SevenNet-0 (machine-learned potential) predicts that Sn2Ge4SiC [Fmm2, No. 42] ([001] axis strained by +2.4%, remaining dimensions unchanged) (remark: doubtful: it relaxed to a cell whose proportions differ from the given one's by over 8%; without LO-TO splitting) has an ω_max(Γ) of 518 1/cm.
PBEsol+D3(BJ) gives Al2TeSe4 [I4/m, No. 87] (remark: without LO-TO splitting) an ω_max(Γ) of 411 1/cm.
r2SCAN meta-GGA gives cubic Mn3Ga [Fm-3m, No. 225] (remark: doubtful; without LO-TO splitting) an ω_max(Γ) of 218 1/cm.
r2SCAN meta-GGA gives Ru2NiAl3 [P-3m1] (at 5 GPa) (remark: without LO-TO splitting) an ω_max(Γ) of 378 1/cm.
GGA-PBEsol predicts that Sr2SnSiGe [Pm] (remark: without LO-TO splitting) has an ω_max(Γ) of 339 1/cm.
r²SCAN+D3(BJ) gives sulfur [P3221, No. 154] (+3.6% shear deformation between [1-100] and [11-20]) (remark: without LO-TO splitting) an ω_max(Γ) of 508 1/cm. In experiments on unstrained S (orthorhombic S8, Fddd), the highest zone-centre phonon is 470 cm⁻¹ (powder, Raman).
HSE06 hybrid DFT gives RbTlI2O6 [Pm] (remark: without LO-TO splitting) an ω_max(Γ) of 829 1/cm.
GGA-PBEsol predicts that AlB2-type vanadium diboride [P6/mmm, No. 191] (remark: without LO-TO splitting) has an ω_max(Γ) of 944 1/cm.